Calculated properties

According to PET-OMat-S (machine-learned potential), FePt [R-3m] has a volume of 14.1 Å³ per atom. In the lab, FePt (P4/mmm) shows a volume of 13.80 Å³/atom (diffraction). At the SevenNet-l3i5 (machine-learned potential) level, trigonal HfZr3Ti2N6 [No. 164] shows a bulk modulus of 253 GPa. According to TPSS, cubic Ba2OsAlSe6 [No. 225] has a formation energy of -0.85 eV per atom. According to WC, orthorhombic TiW [No. 65] (+1.6% biaxial strain in the (010) plane, other dimensions held) has a density of states within about 0.2 eV of the Fermi level of 1.464 states/eV per atom and a mean Fermi velocity of 3.817 10⁵ m/s. According to hybrid DFT (HSE06), stannite Cu2CdSnSe4 [I-42m] has a calculated band gap of 0.63 eV. Experimentally, Cu2CdSnSe4 (I-42m) has a band gap of 0.96 eV (tetragonal). According to DFT (r2SCAN), tetragonal Cu2Cd2N [No. 123] (at 3 GPa) has a density of states within about 0.2 eV of the Fermi level of 0.345 states/eV per atom. According to DFT (r2SCAN), cubic PtNiSi [No. 216] has a formation energy of -0.18 eV per atom. At the SCAN level, Sr3VMnO8 [R3m] shows a magnetic moment of 0.15 μB per atom. According to DFT (r2SCAN), LaMnO3 [R-3c] has a volume of 12.0 Å³ per atom. In experiments on it, the volume is 11.60 Å³/atom (diffraction). At the DFT-PBEsol level, tetragonal ordered Ba0.5Ca0.5ZrO3 [No. 123] (at 2.5 GPa) shows a volume of 14.0 Å³ per atom. According to DFT (r2SCAN), hexagonal ErSi2 (erbium disilicide) [No. 191] (-3% biaxial strain in the (0001) plane, other dimensions held) (remark: doubtful) has a density of states within about 0.2 eV of the Fermi level of 1.170 states/eV per atom, a mean Fermi velocity of 3.295 10⁵ m/s and a spin polarisation near the Fermi level of -53.85 %. According to DFT-PBEsol, monoclinic ordered ZrSi0.75Ge0.25 [No. 10] has a density of states within about 0.2 eV of the Fermi level of 0.426 states/eV per atom. According to DFT-PBE, rhombohedral CdMnTe2 [No. 160] (remark: not the ground state) has a shear modulus (Hill average) of 12.53 GPa, a Young's modulus (Hill average) of 33.80 GPa, an elastic constant C11 of 57.93 GPa, an elastic constant C12 of 29.87 GPa, an elastic constant C13 of 25.03 GPa and an elastic constant C33 of 58.12 GPa. According to PBE+U, EuOsC2 [Cmcm] has a volume of 15.7 Å³ per atom. At the PW91 level, fcc aluminium shows a density of states at the Fermi level of 0.410 states/eV per atom and a mean Fermi velocity of 14.36 10⁵ m/s. At the DFT-PBE level, rock-salt lanthanum monoarsenide [No. 225] (-1.5% biaxial strain in the (110) plane) (remark: doubtful) shows a density of states within about 0.2 eV of the Fermi level of 0.099 states/eV per atom.